DFT results

[HSE06 hybrid DFT] PbTiO3 [R-3c]: energy of formation = -2.39 eV/atom; vs measured: PbTiO3 (macedonite, P4mm): formation enthalpy -1198.7 kJ/mol (298.15 K)
[HSE06+D3(BJ)] cinnabar-type HgSe [P3221], +3.6% shear strain between [11-20] and [1-100]: calculated band gap = 1.42 eV; vs measured: unstrained HgSe (F-43m): band gap 0.0 eV (zero-gap material)
[DFT (PBEsol)] ZnCdGe2P2As2 [C2], +4.5% shear strain between [010] and [100]: energy relative to the unstrained cell = 7.164 meV/atom, shear stress = 2.284 GPa
[r2SCAN meta-GGA] trigonal HfV₃Al₂C₂ [P3m1]: density = 6.556 g/cm³, mean distance to the nearest neighbour = 2.231 Å, lattice constant a = 2.981 Å, lattice constant c = 13.47 Å, mean distance from the Al site to its 12 nearest neighbours = 2.890 Å
[PET-MAD-S 1.6 (machine-learned potential)] monoclinic Sn₄S₆TeSe [Pm] (remark: doubtful: it includes the strain energy of another functional's geometry): energy of formation = -0.32 eV/atom
[r2SCAN+rVV10] γ-palladium dichloride: volume = 21.7 Å³/atom; vs measured: PdCl2 (Pnnm): volume 23.33 Å³/atom (diffraction)
[r2SCAN+D3(BJ)] V2ReS6 [Cm], -0.75% uniaxial strain along [010]: lattice constant a = 5.437 Å, lattice constant b = 9.332 Å, lattice constant c = 6.214 Å, density = 5.286 g/cm³, mean distance to the nearest neighbour = 2.332 Å, shortest distance from V to its first shell of neighbours = 2.328 Å
[r2SCAN meta-GGA] triclinic MnZn₂WO₆ [P1], uud spin arrangement: largest spin moment on one atom = 4.388 μB, energy relative to the parallel start = -10.57 meV per Mn atom